First-principles data

Crystal; Space group; Case; Method; Remark; ΔEf [eV per atom]; observed
ZnSO4·7H2O; P2_12_12_1; -; vdW-DF2; -; -1.07; formation enthalpy = -3077 kJ/mol for ZnSO4(H2O)7 (orthorhombic)
Cd1 S4 Sc2; Fd-3m; -; vdW-DF3-opt2; -; -1.66; -
β-MgMoO4; -; -; HSE06; -; -2.32; formation enthalpy = -335.5 kcal/mol (298 K)
BaV2O6·H2O; P2_12_12_1; -; BLYP; it relaxed far from the starting structure; -2.36; -
ZrGeO4; I41/a; -; vdW-DF2; -; -2.73; -
pretulite (ScPO4); -; -; optB88-vdW; -; -3.11; -
CdCl2-type CoCl2; R-3m; -; rVV10; -; -0.78; formation enthalpy = -325.5 kJ/mol (CdCl2 type)
Be1 O4 S1; I-4; -; rev-vdW-DF2; -; -1.91; formation enthalpy = -287 kcal/mol, or -2.074 eV/atom (α, 298 K)
cubic perovskite SrGeO3; -; -; HSEsol; -; -2.40; -
Ba2BiInSe5; Cmc21; -; LAK; -; -1.40; -
Heusler Ru2MnGe; -; on the r2SCAN structure; RPA; from α-Mn; -0.31; -
Ni5 Pr1; P6/mmm; -; LAK; -; -0.15; formation enthalpy = -160.6 kJ/mol, or -0.2774 eV/atom (CaCu5 type)
EuGa2Se4; Fddd; -; optB86b-vdW; -; -1.03; -
Nd2 O7 Ti2; P2_1; -; r2SCANh; -; -3.64; -
Rh1 Sn2; I4/mcm; -; PET-OMATPES (a learned potential that was trained on r2SCAN), at its own relaxed structure and not DFT's; -; -0.35; -
GdPt; Pnma; -; RPBE; -; -1.21; formation enthalpy = -218.6 kJ/mol (powder, direct synthesis calorimetry)